## cubic ZnIn2S4 (zinc indium sulfide) [Fd-3m], neutral indium vacancy, 28-atom cell
GGA-PBEsol results
largest spin moment on one atom: 0.169 μB

## wurtzite CdS [P63mc], Sb substituting for S, 1 in 18
PBE+D3(BJ) results
largest spin moment on one atom: 0.196 μB

## wurtzite MgTe, neutral magnesium vacancy, 36-atom cell
SCAN results
largest spin moment on one atom: 0.233 μB

## 2H-AlP, neutral aluminum vacancy, 36-atom cell
mBJ results
largest spin moment on one atom: 0.344 μB

## trigonal HgMnSSe [P3m1], (11-20) slab, 8.3 Å film
GGA-PBEsol results
largest spin moment on one atom: 3.999 μB

## rhombohedral BaO3Ti [R3m], neutral titanium vacancy, 35-atom cell
GGA-PBEsol results
largest spin moment on one atom: 0.204 μB

## trigonal MgMnTe2 (magnesium manganese telluride) [P3m1]
GGA-PBE results
largest spin moment on one atom: 4.269 μB

## rhombohedral CuCrS2 (copper chromium sulfide) [R3m], under +3% of biaxial strain in the (0001) plane
B3LYP results
largest spin moment on one atom: 3.039 μB
measured: unstrained CuCrS2 (R3m): ordered moment 2.37 μB (for Cr, by neutron diffraction)

## zinc blende BeSe [F-43m], neutral hydrogen at an interstitial site, 54-atom cell
mBJ results
largest spin moment on one atom: 0.309 μB

## rhombohedral K4ZnP2 (potassium zinc phosphide) [R-3m], silicon on the phosphorus site, 1 in 8
GGA-PBE results
largest spin moment on one atom: 0.567 μB

## rhombohedral MnNiTi2O6 (manganese nickel titanium oxide) [R3]
GGA-PBEsol results
remark: not the ground state
largest spin moment on one atom: 4.237 μB

## MgMnO3 ilmenite
r²SCAN results
largest spin moment on one atom: 2.804 μB
measured: ordered moment 2.527 μB (for Mn, 3 K, powder neutron diffraction)